{"compound": "Na2O", "space_group": "Fd-3m", "system": "+1% biaxial strain in the (111) plane", "method": "r2SCAN0", "cell volume per atom [Å^3/atom]": 40.8, "measured": "unstrained Na2O (Fm-3m): volume = 14.25 Å³/atom (diffraction)"}
{"compound": "K2PdHg2Cl8", "space_group": "#12", "system": "biaxially strained by -1.5% in the (100) plane", "method": "CHGNet 0.3.0+D3(BJ) (machine-learned potential)", "remark": "doubtful: it relaxed to a cell whose proportions differ from the given one's by over 8%", "cell volume per atom [Å^3/atom]": 25.6}
{"compound": "C10H8N2S2", "space_group": "#14", "system": "pressure: 4.5 GPa", "method": "r2SCAN+D3(BJ)", "cell volume per atom [Å^3/atom]": 8.7, "measured": "C10H8N2S2 (P21/c) at ambient pressure: volume = 10.94 Å³/atom (153 K, diffraction)"}
{"compound": "Zr4GaSi", "space_group": "I422", "system": "at 6 GPa", "method": "r²SCAN", "cell volume per atom [Å^3/atom]": 19.0}
{"compound": "Pb3CdTe4", "space_group": "#215", "method": "PBEsol", "cell volume per atom [Å^3/atom]": 43.1}
{"compound": "ScAg2O4", "space_group": "#88", "system": "uniaxial strain ∥ [001]: -1.5%", "method": "PBEsol", "cell volume per atom [Å^3/atom]": 11.3}
{"compound": "Mn3FeCo2Ni6", "space_group": "#25", "method": "MEAM (force field)", "cell volume per atom [Å^3/atom]": 11.4}
{"compound": "B4N2PSb", "space_group": "Cm", "method": "rev-vdW-DF2", "cell volume per atom [Å^3/atom]": 11.4}
{"compound": "Lu4CuIn3", "space_group": "#123", "method": "r²SCAN", "cell volume per atom [Å^3/atom]": 23.3}
{"compound": "Co2Pt5Ge3Si5", "space_group": "#160", "method": "r²SCAN", "cell volume per atom [Å^3/atom]": 16.1}
{"compound": "W3Mo4", "space_group": "#42", "system": "pressure: 4 GPa", "method": "PBEsol", "cell volume per atom [Å^3/atom]": 15.3}
{"compound": "BiS2", "space_group": "#12", "method": "rev-vdW-DF2", "cell volume per atom [Å^3/atom]": 26.6}
{"compound": "NaAlSiS4", "space_group": "#82", "method": "HSE06", "cell volume per atom [Å^3/atom]": 23.7}
{"compound": "TaNb2Mo8", "space_group": "#12", "system": "biaxially strained by +2% in the (001) plane", "method": "PBEsol", "cell volume per atom [Å^3/atom]": 16.2}
{"compound": "Fe2CoAlC", "space_group": "#123", "system": "pressure: 1.5 GPa", "method": "r²SCAN", "remark": "doubtful", "cell volume per atom [Å^3/atom]": 10.7}
{"compound": "MoRu5Si4", "space_group": "#123", "method": "r²SCAN", "cell volume per atom [Å^3/atom]": 12.8}
{"compound": "Nb2CoAl3", "space_group": "#65", "method": "r²SCAN", "cell volume per atom [Å^3/atom]": 15.3}
{"compound": "LiAgCrO4", "space_group": "#82", "method": "PBEsol", "cell volume per atom [Å^3/atom]": 14.3}
{"compound": "SrVF6", "space_group": "#166", "system": "↑↓↑↓ spin stacking of (0001) planes", "method": "PBEsol", "cell volume per atom [Å^3/atom]": 12.6}
{"compound": "La2Rh2PdSn3", "space_group": "#38", "system": "biaxially strained by +1% in the (001) plane", "method": "SevenNet-l3i5 (machine-learned potential)", "cell volume per atom [Å^3/atom]": 24.0}
{"compound": "ordered Mg0.25Zn0.75Se0.75Te0.25", "space_group": "#38", "method": "HSE06", "cell volume per atom [Å^3/atom]": 25.4}
{"compound": "CsAlS2", "space_group": "#15", "method": "HSE06", "cell volume per atom [Å^3/atom]": 31.9}
{"compound": "ordered Cs0.5Rb0.5NaSe0.5S0.5", "space_group": "#6", "method": "PET-MAD-S 1.6 (machine-learned potential)", "cell volume per atom [Å^3/atom]": 30.5}
{"compound": "Ir3Te2", "space_group": "R32", "method": "mBEEF", "cell volume per atom [Å^3/atom]": 19.3}